* InSH (P-6m2), on the lattice of LaSH: SG4 electronic density of states near the Fermi level (within about 0.2 eV) 0.443 states/eV per atom, mean magnitude of the group velocity on the Fermi surface 4.840 10⁵ m/s
* Al3NPAs (Imm2), at 10 GPa: DFT (LDA) V/N 15.4 Å^3/atom
* Ta2Mn3Si (R-3m): DFT-PBEsol transverse elastic wave velocity in the polycrystal 3.203 km/s, θD from elastic constants 453.2 K
* monoclinic In₂CuGa₃O₆ (C2/m, monoclinic), +1.5% biaxial strain in the (001) plane: PBEsol+DMFT calculated bandgap energy 0.00 eV
* AgMnInTe3 (P1): PET-OMat-S (machine-learned potential) formation energy per atom -0.24 eV atom⁻¹
* trigonal CuAsSe (P3̄m1, trigonal): OFR2 V/N 21.2 Å^3/atom; vs experimental value: CuAsSe (Pbcn): volume 21.29 Å³/atom (diffraction)
* tetragonal Sr₂CaMgO₄ (I4̄m2, tetragonal): evGW0@PBEsol calculated bandgap energy 5.59 eV
* rhombohedral RhAl₄ (R3̄m, rhombohedral): PBEsol+DMFT maximum PM-phase persistent d-shell moment 0.096 μ_B, highest instantaneous on-site magnetic moment of the d electrons 1.163 μ_B, QP mass enhancement 1.086
* In2Te5 (I4/m), -1.5% biaxial strain in the (001) plane: hybrid DFT (HSE06) calculated smallest valence-to-conduction band gap at the same k-point 1.650 eV, E_strain 1.477 meV/atom, half-trace of the in-plane stress tensor (compression negative) -0.471 GPa
* zinc-blende cadmium selenide, +2% uniaxial strain along [110]: mBEEF E_strain 1.559 meV/atom, uniaxial tensile stress (negative in compression) 0.993 GPa
* Sn5GeSi4C2 (Cm), +2% biaxial strain in the (001) plane: DFT (r2SCAN) (remark: without LO-TO splitting) highest-frequency Γ mode without LO–TO splitting 759 cm^-1
* hexagonal Li₅Ni (P6̄2m, hexagonal): DFT (LDA) electronic density of states near the Fermi level (within about 0.2 eV) 0.380 states/eV per atom